DFT results

crystal  space group  system  method  remark  result  lab value
In₂AlP₃ (010)  Cc, no. 9  7.0 Å slab  r2SCAN meta-GGA  -  specific surface energy 0.71 J/m2  -
PbAl2HfO6  P-3m1  (11-20) surface, 7.0 Å film  DFT (PBE)  -  specific surface energy 0.41 J/m2  -
ordered Mg₀.₇₅Zn₀.₂₅O  Cmmm, no. 65  neutral magnesium on the zinc site (Mg_Zn), -1% biaxial strain in the (001) plane (cubic {110}), 32-atom supercell, referenced to the pure elements  DFT (PBEsol)  -  formation enthalpy -2.88 eV  -
WSTe  P-6m2, no. 187  neutral tungsten monovacancy (V_W) (next to 6 Te), 36-atom supercell  r²SCAN+rVV10  doubtful  net spin magnetic moment per cell 0.345 Bohr magnetons; maximum site-projected spin moment 0.032 Bohr magnetons  -
ordered Mg₀.₂₅Zn₀.₇₅O  P3m1, no. 156  silver at the magnesium position (Ag_Mg), substituted fraction x = 1/4  HSE06 hybrid DFT  -  calculated largest energy gap near the Fermi level 1.657 eV; calculated E_LUMO − E_HOMO 0.000 eV; net spin magnetic moment per cell 1 Bohr magnetons; maximum site-projected spin moment 0.286 Bohr magnetons  Mg0.25Zn0.75O (alloy, P63mc): band gap 3.83 eV (film, optical absorption)
rosiaite-type calcium metaantimonate  -  -  HSE06@PBE  -  calculated band gap 4.64 eV  band gap 3.6 eV (layered structure)
MgO (magnesium oxide)  F-43m, no. 216  neutral hydrogen interstitial (Hᵢ), oxygen-rich, 32 atoms/cell  PBE+D3(BJ)  doubtful: it includes the strain energy of another functional's geometry  formation enthalpy 2.61 eV  -
rock-salt rubidium chloride (001)  Fm-3m, no. 225  6.5 Å slab  DFT (PBEsol)  -  EA 1.23 eV  RbCl (Fm-3m): electron affinity 0.5 eV (film, photoelectric yield with synchrotron radiation)
ordered GaTe₀.₂₅Se₀.₇₅  P3m1, no. 156  neutral gallium on the selenium site (Ga_Se) (site 2 of 3), 32-atom supercell  PBE+D3(BJ)  -  mean outward displacement of first-shell atoms from the defect site 0.036 Å; largest host-atom relaxation distance 0.106 Å  -
GeSiCSn  P3m1  (11-20) surface, 7.5 Å film  r2SCAN meta-GGA  -  EA 4.40 eV  -
ScBN2  C2/m  (001) surface, 9.9 Å film  BLYP  doubtful: it includes the strain energy of another functional's geometry  specific surface energy 0.35 J/m2  -
ordered Al₀.₂₅Ga₀.₇₅Sb  P-43m, no. 215  -  DFT (PBE)  doubtful: the gap is so narrow that the bands may be crossed or inverted  calculated band gap 0.11 eV  -
YScInN₃ (110)  I4mm, no. 107  9.4 Å slab  DFT-LDA  doubtful: it includes the strain energy of another functional's geometry  specific surface energy 1.15 J/m2  -
WN (tungsten mononitride)  P6₃mc, no. 186  (10-10) face, 7.5 Å slab  optB88-vdW  -  vacuum work function 4.67 eV  WN (phase not stated): work function 5 eV (capacitor top electrode material)
Zr₂GeSiO₈  I-4, no. 82  neutral zirconium monovacancy (V_Zr) (site 1 of 2), 24-atom supercell  HSE06 hybrid DFT  -  calculated largest energy gap near the Fermi level 2.319 eV; calculated E_LUMO − E_HOMO 0.555 eV; net spin magnetic moment per cell 4 Bohr magnetons; maximum site-projected spin moment 0.650 Bohr magnetons  -
α-titanium (11-20)  -  10.3 Å slab  r2SCAN meta-GGA  doubtful  DOS within ~0.2 eV of E_F 0.907 states/eV per atom  -
rock-salt lanthanum monoselenide (001)  Fm-3m, no. 225  18.3 Å slab  PBE+D4  -  vacuum work function 2.47 eV  -
In₇P₅As₂  Cm, no. 8  neutral phosphorus on the arsenic site (P_As), 28 atoms per supercell, pure elements as reference  RPBE  doubtful: it includes the strain energy of another functional's geometry  formation enthalpy -0.14 eV  -
ordered Hf₀.₅Ti₀.₅Si₂  P-1, no. 2  neutral silicon monovacancy (V_Si) (next to 2 Hf, 2 Si and 4 Ti), 36 atoms per supercell, pure elements as reference  DFT (PBEsol)  -  formation enthalpy 0.96 eV  -
CsCl-type MgRh (110)  -  8.8 Å slab  rVV10  -  vacuum work function 4.48 eV  -
CaTe  -  (110) film, about 9 Å thick, with Zn for the outermost Ca  vdW-DF-cx  -  EA 5.38 eV  -
Ta2WMo  C2/m  Bi substituting for W, 12.5% Bi  DFT (PBEsol)  -  a-axis lattice constant 5.615 Å; lattice parameter b 9.008 Å; unit cell dimension c 2.815 Å; average of the 8 shortest interatomic distances from the doping site 2.875 Å; atomic volume change ΔΩ/Ω_0 1.556 %  -
AlTaO₄ (aluminum tantalate)  Pbcn, no. 60  (010) face, 16.9 Å slab  DFT (PBE)  -  valence band maximum below the vacuum level 6.99 eV  -
In₂Ga₂AlP₅ (11-20)  R3m, no. 160  4.0 Å slab  r2SCAN meta-GGA  -  valence band maximum below the vacuum level 5.85 eV  -